First-principles data

In experiments on NaBr (Fm-3m), the highest zone-centre phonon is 135 cm⁻¹ (film, far-infrared transmission). PBEsol+D3(BJ) gives NaCl-type sodium bromide (remark: without LO-TO splitting) a maximum zone-center phonon frequency (no LO-TO splitting) of 158 1/cm.

SevenNet-0 (machine-learned potential) predicts that rhombohedral ordered ScGa0.5Al0.5O3 (R3, no. 146) (remark: without LO-TO splitting) has a maximum zone-center phonon frequency (no LO-TO splitting) of 658 1/cm.

EAM (force field) gives orthorhombic Ta6W (Fmmm, no. 69) (remark: without LO-TO splitting) a maximum zone-center phonon frequency (no LO-TO splitting) of 185 1/cm.

DFT (LDA) predicts that GaInAsN (P3m1) (remark: without LO-TO splitting) has a maximum zone-center phonon frequency (no LO-TO splitting) of 483 1/cm.

PET-MAD-S 1.6 (machine-learned potential) gives trigonal ordered Ge0.5Sn0.5TiC (P3m1, no. 156) (remark: without LO-TO splitting) a maximum zone-center phonon frequency (no LO-TO splitting) of 702 1/cm.

DFT-PBE predicts that Zn2SSe (P3m1) (-1% biaxial strain in the (0001) plane) (remark: without LO-TO splitting) has a maximum zone-center phonon frequency (no LO-TO splitting) of 290 1/cm.

GFN1-xTB (tight binding) gives Ge2Si9C (P3m1) (remark: without LO-TO splitting) a maximum zone-center phonon frequency (no LO-TO splitting) of 644 1/cm.

PET-MAD-S 1.6+D3(BJ) (machine-learned potential) predicts that orthorhombic Al3As2Sb (Imm2, no. 44) (+0.8% uniaxial strain along [100]) (remark: without LO-TO splitting) has a maximum zone-center phonon frequency (no LO-TO splitting) of 354 1/cm.

DFT (LDA) predicts that 1T-titanium diselenide (remark: without LO-TO splitting) has a maximum zone-center phonon frequency (no LO-TO splitting) of 315 1/cm.

DFT-PBE predicts that chalcopyrite cadmium silicon arsenide (+4.5% biaxial strain in the (001) plane) (remark: without LO-TO splitting) has a maximum zone-center phonon frequency (no LO-TO splitting) of 357 1/cm.

PET-MAD-S 1.6 (machine-learned potential) predicts that orthorhombic Ag5Ir5NaY (Cmm2, no. 35) (remark: without LO-TO splitting) has a maximum zone-center phonon frequency (no LO-TO splitting) of 264 1/cm.

As measured, GaAs (F-43m) has a highest zone-centre phonon of 269.1 cm⁻¹ (polycrystal, 295 K, micro-Raman). MACE-MPA-0 (machine-learned potential) gives zincblende gallium arsenide (F-43m, no. 216) (remark: without LO-TO splitting) a maximum zone-center phonon frequency (no LO-TO splitting) of 247 1/cm.

DFT-PBEsol gives O3-type sodium chromium disulfide (R-3m, no. 166) (remark: without LO-TO splitting) a maximum zone-center phonon frequency (no LO-TO splitting) of 321 1/cm.

In experiments on unstrained NaH (Fm-3m), the highest zone-centre phonon is 500.3 cm⁻¹ (powder, zone-centre TO phonon). DFT-PBE predicts that B1 sodium hydride (+2% biaxial strain in the (001) plane, other dimensions held) (remark: without LO-TO splitting) has a maximum zone-center phonon frequency (no LO-TO splitting) of 500 1/cm.

DFT-PBEsol gives hexagonal Ag3Mg (P6_3/mmc, no. 194) (on the lattice of MgCd3) (remark: without LO-TO splitting) a maximum zone-center phonon frequency (no LO-TO splitting) of 180 1/cm.

DFT-PBEsol predicts that L10 CoNi (P4/mmm, no. 123) (remark: without LO-TO splitting) has a maximum zone-center phonon frequency (no LO-TO splitting) of 281 1/cm.